tetragonal LaAgIn$_5$ (P4/mmm, no. 123) (ε$_{biax}$ = -0.75% in the (001) plane) was studied in HSE, where its theoretical band gap equals 0.00 eV.

cubic W$_2$AuSe$_4$ (Fd-3m, no. 227) was studied in HSE03, where its theoretical band gap equals 0.00 eV.

Within HSE, trigonal TaNb$_6$MoC$_4$ (P3m1, no. 156) is found to have a theoretical band gap of 0.00 eV.

rhombohedral KRuS$_3$ (R-3m, no. 166) was studied in HSE, where its theoretical band gap equals 0.00 eV.

Within DD-r²SCANH, monoclinic SiH$_3$F (P2$_1$/c, no. 14) (+2.25% shear, axes [001] and [010]) is found to have a theoretical band gap of 10.51 eV.

Within HSE, monoclinic InAl$_3$As$_4$ (Pc, no. 7) is found to have a theoretical band gap of 2.04 eV.

monoclinic TaNb$_3$AsP$_3$ (Cm, no. 8) (P = 5 GPa) was studied in GGA-PBEsol, where its theoretical band gap equals 0.00 eV.

tetragonal ErTi$_2$Ga$_4$ (I4/mmm, no. 139) (+1.5% biaxial strain parallel to (001), zero out-of-plane strain) was studied in GGA-PBEsol, where its theoretical band gap equals 0.00 eV.

cubic PtCuGaAl (F-43m, no. 216) was studied in WC, where its theoretical band gap equals 0.00 eV.

Within HSE, ZrNbSe2Te2 (P3m1) is found to have a theoretical band gap of 0.00 eV.

orthorhombic Cd$_4$SeSPo$_2$ (Ama2, no. 40) was studied in HISS, where its theoretical band gap equals 0.77 eV.

trigonal BaErP$_2$O$_8$ (P-3m1, no. 164) was studied in HSE, where its theoretical band gap equals 0.36 eV.

tetragonal Ag$_2$TlNbO$_4$ (I-42m, no. 121) (cell parameters taken from Na$_2$TlNbO$_4$) was studied in HSE, where its theoretical band gap equals 3.34 eV.

Within r²SCAN+D3(BJ)-ATM, rhombohedral Sc$_4$Ir$_3$ (R-3m, no. 166) (+1% [11-20] uniaxial strain) is found to have a theoretical band gap of 0.00 eV.

Within HSE, orthorhombic NiTe$_2$ (Cmcm, no. 63) is found to have a theoretical band gap of 0.00 eV. Experimentally, NiTe2 (P-3m1) has a band gap of 0 eV (a metal, no gap).

Within DFT-LDA, tetragonal Ge$_2$Cd$_2$STe$_3$ (P4/mmm, no. 123) is found to have a theoretical band gap of 0.00 eV.

Within HSE, tetragonal NaCu$_2$VS$_4$ (P-42m, no. 111) is found to have a theoretical band gap of 1.98 eV.

monoclinic Pb$_5$CdSe$_6$ (C2/m, no. 12) was studied in HSE, where its theoretical band gap equals 1.21 eV.

tetragonal Mn$_2$Pt$_{10}$AsP (I4/mmm, no. 139) (AFM, alternating (101) planes) was studied in HSE, where its theoretical band gap equals 0.00 eV.

MgCr3VSe8 (R3m) (on the lattice of MgCr3VS8) was studied in HSE, where its theoretical band gap equals 0.27 eV.

Within GGA-PBEsol, monoclinic CoNi$_5$ (P2/m, no. 10) (ε$_{biax}$ = +1% in the (100) plane) is found to have a theoretical band gap of 0.00 eV.

Within GGA-PBEsol, Mg2AgF5 (Cmcm) (+1% biaxial strain in the (001) plane) is found to have a theoretical band gap of 2.09 eV.

monoclinic Pb$_2$Ge$_3$HgTe$_6$ (C2/m, no. 12) (cell parameters taken from Pb$_2$Sn$_3$HgTe$_6$) was studied in HSE, where its theoretical band gap equals 0.00 eV.

tetragonal K$_2$TeBrCl$_5$ (I4mm, no. 107) (uniaxially strained by +2.4% along [100], zero transverse strain) was studied in evGW0@r²SCAN, where its theoretical band gap equals 4.19 eV.

Within HSE06+D3(BJ), Ca6SO2Br6 (P-31m) (on the lattice of Ca6SO2Cl6) is found to have a theoretical band gap of 4.14 eV.

orthorhombic Cd$_3$HgSe$_4$ (Amm2, no. 38) was studied in r²SCANh, where its theoretical band gap equals 1.02 eV.

trigonal MoSn$_2$S$_6$ (P-31m, no. 162) was studied in WC, where its theoretical band gap equals 0.00 eV.

monoclinic SnBi$_4$S$_7$ (Cm, no. 8) was studied in r²SCANh, where its theoretical band gap equals 0.93 eV.

Within OFR2, monoclinic SbGa$_3$N$_2$As$_2$ (Cm, no. 8) (P = 3 GPa) is found to have a theoretical band gap of 0.00 eV.

monoclinic NbMoAs$_4$ (P2/m, no. 10) (+0.75% shear, axes [010] and [001]) was studied in HSE, where its theoretical band gap equals 0.00 eV.

TaV7 (I4/mmm) was studied in rev-vdW-DF2, where its theoretical band gap equals 0.00 eV.

Within evGW@r²SCAN, tetragonal MgZnO$_2$ (I-42d, no. 122) is found to have a theoretical band gap of 5.10 eV. In experiments on Mg0.5Zn0.5O (alloy), the band gap is 4.5 eV (film, metastable solid solution).